Formula  Symmetry  System  observed  Method  Remark  Result
Ga2BP3  Imm2  -  -  WC  -  theoretical smallest direct gap 1.110 eV
PbSi3CGe3  Pmm2  -  -  GGA-PBEsol  -  longest distance from C to its first shell of neighbours 2.032 Å
TiMo2SnS8  C2/m  ε_[100] = +0.75%, uniaxial  -  r²SCAN  -  density of states within about 0.4 eV of the Fermi level 0.454 states/eV per atom
CSi3  P3m1  +2.4% uniaxial strain along [0001], other dimensions held  -  GGA-PBE  -  density of states within about 0.2 eV of the Fermi level 0.221 states/eV per atom; mean Fermi velocity 5.250 10⁵ m/s; uniaxial stress, positive in tension 6.790 GPa
Sn2GeSi  Pmm2  ε_[100] = -2.25%, uniaxial  -  SevenNet-0 (machine-learned potential)  doubtful: it relaxed to a cell whose proportions differ from the given one's by over 8%  energy relative to the unstrained cell 0.982 meV/atom; uniaxial stress, positive in tension -0.503 GPa
10H-SiC  P3m1  ε_[0001] = -1%, uniaxial  unstrained SiC (phase not stated): band gap 3.0 eV (300 K, hexagonal polytype, c = 15.117 A)  rev-vdW-DF2  -  theoretical band gap 2.08 eV
FeCoPtNi  Pmmm  -  -  GGA-PBEsol  -  density of states within about 0.2 eV of the Fermi level 0.748 states/eV per atom; mean Fermi velocity 3.301 10⁵ m/s; spin polarisation near the Fermi level -50.03 %; largest spin moment on one atom 2.875 μB
Cd2SSe  P3m1  P3m1-ordered, unlike-pair fraction 12%  -  GGA-PBEsol  -  energy relative to the P3m1 order with 25% unlike pairs -0.237 meV/atom
NaYBi6  P4/mmm  -  -  GGA-PBEsol  -  volume 29.1 Å³ per atom
CaWO3  Pm-3m  under 4 GPa pressure  -  GGA-PBEsol  -  volume 12.0 Å³ per atom
ScGa2Al2N5  P-1  -  -  HSE  doubtful: it includes the strain energy of another functional's geometry  energy relative to the C2/m order -0.467 meV/atom
GdNiGa2Al2  Cmcm  -  -  PBE+U  -  net magnetic moment 0.00 μB per atom
SiNb2N3  P-3m1  -  -  GGA-PBE  -  volume 9.8 Å³ per atom
Sn7Se6Te  C2/m  -  -  r²SCAN  doubtful: it includes the strain energy of another functional's geometry  formation energy -0.39 eV per atom
BaCu2O2  I41/amd  (100) in-plane biaxial strain of -4.5%  unstrained BaCu2O2 (I41/amd): volume 16.48 Å³/atom (diffraction)  LDA+U  -  volume 14.9 Å³ per atom
SnGe3TeSe3  Pm  -  -  r²SCAN  -  hole mass (harmonic mean over directions) 0.396 m_e
LuInGaAlO6  Cm  ε_[010] = +1.2%, uniaxial  -  PET-OMAD-S (machine-learned potential)  -  volume 11.4 Å³ per atom
Sn6S3Se2Te  P2/m  on the lattice of Pb6S3Se2Te  -  GGA-PBEsol  -  mean distance to the nearest neighbour 2.949 Å; mean distance from the Sn site to its 6 nearest neighbours 3.037 Å
Ca2HfSnO6  C2/m  -  -  r²SCAN  -  density 6.192 g/cm³; mean distance to the nearest neighbour 2.110 Å; lattice constant a 9.714 Å; lattice constant b 5.683 Å; lattice constant c 5.624 Å; β of the conventional cell 125.1 °
InB2N3  Cm  -  -  GGA-PBE  -  hole mass (harmonic mean over directions) 1.186 m_e
MgZn3Se2Te2  P3m1  -  -  GGA-PBEsol  -  formation energy -0.61 eV per atom
Fe3Pt2Pd3Ag4  P2/m  -  -  EAM (force field)  not the ground state  bulk modulus 172 GPa
GeBiSbTe4  I-4m2  -  -  MACE-MPA-0 (machine-learned potential)  -  lowest optical phonon at the zone centre (negative if imaginary) -85.74 cm⁻¹
Ta2O5  Pmm2  (001) in-plane biaxial strain of +2.4%  unstrained Ta2O5 (α, orthorhombic (low)): density 8.3 g/cm³  GGA-PBEsol  -  lattice constant a 3.926 Å; lattice constant b 7.486 Å; lattice constant c 6.105 Å; density 8.179 g/cm³; mean distance to the nearest neighbour 1.956 Å; shortest distance from O to its first shell of neighbours 1.926 Å
HfV2Si3  Cmmm  -  -  GGA-PBEsol  -  density 7.179 g/cm³; mean distance to the nearest neighbour 2.503 Å; lattice constant a 3.499 Å; lattice constant b 4.355 Å; lattice constant c 11.07 Å; mean distance from the V site to its 12 nearest neighbours 2.680 Å
rhombohedral GeSb2Te4  -  -  -  rev-vdW-DF2  -  energy relative to the R3m structure 105.6 meV/atom
carobbiite (KF)  -  (001) in-plane biaxial strain of +0.8%  -  PBEsol+D3(BJ)  -  lowest optical phonon at the zone centre (negative if imaginary) 200.3 cm⁻¹
HfTiCSi  R3m  (0001) in-plane biaxial strain of +3%  -  CHGNet 0.3.0 (machine-learned potential)  -  energy relative to the unstrained cell 14.13 meV/atom; mean in-plane stress, positive in tension 4.911 GPa
SrTiO3  P63/mmc  (0001) in-plane biaxial strain of +2.4%  -  rigid-ion Morse (force field)  -  energy relative to the unstrained cell 13.49 meV/atom; mean in-plane stress, positive in tension 6.858 GPa
Sr2HgB2O6  R-3m  -3% biaxial (0001) strain at constant perpendicular cell length  -  LAK  -  mean electron effective mass 0.40 electron masses
rock-salt NbC  Fm-3m  -  -  GGA-PBEsol  -  density of states within about 0.2 eV of the Fermi level 0.359 states/eV per atom; mean Fermi velocity 8.180 10⁵ m/s; Drude plasma energy (mean over directions) 7.596 eV; resistivity times mean free path, ρλ (mean over directions) 7.046 10⁻¹⁶ Ω m²
W2Mo2STe7  Pm  ε_[100] = +1%, uniaxial  -  r²SCAN  -  mean electron effective mass 0.63 electron masses